YFeZn5 (P4/mmm, tetragonal) was studied in PBEsol (remark: not the ground state), where its ρ_calc equals 6.612 g/cm3, its mean nearest-neighbor separation equals 2.603 Å, its a-axis length equals 4.262 Å, its cell length c equals 6.521 Å and its mean first-shell distance ⟨R⟩ for the Zn site equals 2.863 Å.
YLuFe2In4 (Amm2, orthorhombic) was studied in HSE06, where its volume equals 22.0 A^3/atom.
Within PBEsol, CoPd2 (Immm, orthorhombic) (biaxially strained by +2.25% in the (001) plane, cell otherwise fixed) (remark: doubtful) is found to have a strain energy per atom of 18.47 meV per atom.
NaBa2O6Cl (Fm-3m, cubic) was studied in PBEsol (remark: without LO-TO splitting), where its top zone-centre optical mode equals 635 cm-1.
L21 MnCo2Ge (biaxially strained by +3% in the (001) plane, cell otherwise fixed) was studied in r2SCAN, where its net magnetic moment μ equals 1.27 μB/atom. Experiment gives unstrained MnCo2Ge (Heusler, Fm-3m) a saturation moment per atom of 1.23 μB.
TiWNi2Si2 (P2_1/m, monoclinic) was studied in PET-OMat-S (machine-learned potential) (remark: without LO-TO splitting), where its top zone-centre optical mode equals 422 cm-1.
Within r2SCAN+D3(BJ), 1T-niobium(IV) telluride (P-3m1, trigonal) is found to have an a-axis length of 3.688 Å, a cell length c of 6.861 Å, a ρ_calc of 7.153 g/cm3, a mean nearest-neighbor separation of 2.796 Å, a minimum distance from Nb to its nearest neighbors of 2.796 Å and a largest Nb–ligand distance in the first coordination shell of 2.796 Å. In the lab, NbTe2 (C2/m) shows a density of 7.6 g/cm³. In the lab, NbTe2 (P-3m1) shows a = 3.66 Å (nanostructure).
Within SevenNet-0 (machine-learned potential), Zr4NbC3N2 (R-3m) is found to have a bulk modulus K of 260 GPa.
Within PBEsol, La2RuGa10 (I4/mmm, tetragonal) is found to have a volume of 19.0 A^3/atom.
Within rev-vdW-DF2, manganese disulphide (MnS2) (P-3m1, trigonal) ((0001)-plane biaxial strain: +3.6%) is found to have a net magnetic moment μ of 0.96 μB/atom.
Ge9Si2C (P3m1, trigonal) was studied in MACE-MPA-0 (machine-learned potential), where its lowest Γ-point phonon frequency excluding acoustic modes (imaginary reported as negative) equals 41.26 cm-1.
Within r2SCAN, Mg4SSe2Te (C222, orthorhombic) (-1.6% [001] uniaxial strain) is found to have a calculated minimum direct energy gap of 2.950 eV.
Within PET-OMat-S (machine-learned potential), TiSi2 (P6422) is found to have a bulk modulus K of 135 GPa. In experiments on TiSi2 (Fddd), the bulk modulus is 148.9 GPa (single crystal, Hill average of Nakamura's measured elastic constants).
AgCdGaTe2Se (Cc, monoclinic) ((100)-plane biaxial strain: +3%) was studied in HSE06, where its calculated energy band gap equals 0.89 eV.
MoCo2NiSi5 (Cm, monoclinic) (+1% [001] uniaxial strain) was studied in GFN1-xTB (tight binding), where its volume equals 14.9 A^3/atom.
Within r2SCAN+rVV10, Sn2HfSiO6 (R3, rhombohedral) is found to have a calculated energy band gap of 2.21 eV.
Within SevenNet-l3i5 (machine-learned potential), X2-Y2SiO5 (C2/c) (+2% biaxial strain in the (001) plane, other dimensions held) is found to have a strain energy per atom of 9.235 meV per atom and an average in-plane stress (tensile positive) of 5.181 GPa.
C10H6O6 (C2/c, monoclinic) (under 6 GPa) was studied in r2SCAN+D3(BJ), where its a-axis length equals 11.97 Å, its unit-cell parameter b equals 6.294 Å, its cell length c equals 9.526 Å, its ρ_calc equals 2.090 g/cm3, its mean nearest-neighbor separation equals 1.171 Å and its largest O–ligand distance in the first coordination shell equals 1.365 Å. In the lab, C10H6O6 (C2/c) shows a = 13.226, b = 6.747, c = 10.358 Å (296 K, X-ray diffraction, on the paper's own axes).
Sr2LaInTe4 (P2/m, monoclinic) was studied in PET-OMat-S (machine-learned potential), where its Voigt–Reuss–Hill shear modulus equals 17.64 GPa, its modulus of elasticity (Hill average) equals 44.58 GPa, its VRH Poisson's ratio equals 0.263, its longitudinal wave velocity of the polycrystalline aggregate equals 3.248 km/s, its v_t (polycrystal) equals 1.841 km/s and its Debye temperature from elastic constants equals 182.2 K.
Within PBEsol, La2CoPtC (P4/mmm, tetragonal) is found to have a bulk modulus K of 113 GPa.
Within HISS+SOC, Pt5CdSi (P4/mmm) is found to have a calculated energy band gap of 0.00 eV.
Within r2SCAN, Sr2In3GaO8 (R-3m) (remark: doubtful) is found to have a m_h* (harmonic average over directions) of 1.951 m₀.
Within revTPSS, B2 IrAl (Pm-3m, cubic) (under 16 GPa) is found to have a volume of 12.6 A^3/atom.
Fe3Si (Fm-3m) (-4.5% uniaxial strain along [111]) was studied in PBEsol, where its electronic DOS in a window of about ±0.2 eV centered on the Fermi energy equals 0.980 states/eV per atom, its mean Fermi velocity ⟨v_F⟩ equals 1.771 10⁵ m/s, its spin polarisation near the Fermi level equals 29.03 %, its largest atomic spin magnetic moment equals 2.415 Bohr magnetons and its σ_uniaxial (tensile > 0) equals -22.37 GPa. As measured, unstrained Fe3Si (Fm-3m) has an ordered moment of 2.4 μB (for Fe).
Within r2SCAN, cubic trivanadium silicide (-1% [110] uniaxial strain) is found to have a ρ_calc of 5.864 g/cm3, a mean nearest-neighbor separation of 2.388 Å, a minimum distance from Si to its nearest neighbors of 2.609 Å, a largest Si–ligand distance in the first coordination shell of 2.625 Å and an average transverse strain of 0.411 %. As measured, unstrained V3Si (A15, Pm-3n) has a density of 5.67 g/cm³ (fast-neutron irradiated, hydrostatic weighing).
CaMg5GaSn (C2/c, monoclinic) was studied in HSE06, where its volume equals 24.6 A^3/atom.
Pt2CoPdNi4Si4 (Pmm2, orthorhombic) was studied in HSE06, where its electronic DOS in a window of about ±0.4 eV centered on the Fermi energy equals 0.211 states/eV per atom.
LiVPtZn (F-43m) was studied in LDA (VWN), where its calculated energy band gap equals 0.00 eV.
InAl3BN5 (Cm, monoclinic) was studied in PET-OMat-S (machine-learned potential), where its volume equals 10.5 A^3/atom.
Within PBEsol, Cr2NbVO8 (P2/m, monoclinic) is found to have an electronic DOS in a window of about ±0.4 eV centered on the Fermi energy of 0.328 states/eV per atom, a spin polarisation near the Fermi level of 91.37 % and a largest atomic spin magnetic moment of 2.415 Bohr magnetons.
Within PBEsol, Na2Ba2UO2S4 (P-1, triclinic) (+3.6% [001] uniaxial strain, lateral dimensions fixed) (remark: doubtful) is found to have an electron effective mass m* of 6.71 m₀.
SrBiO3 (P21/c) (+0.75% shear strain between [100] and [010]) was studied in B3LYP, where its calculated minimum direct energy gap equals 2.672 eV.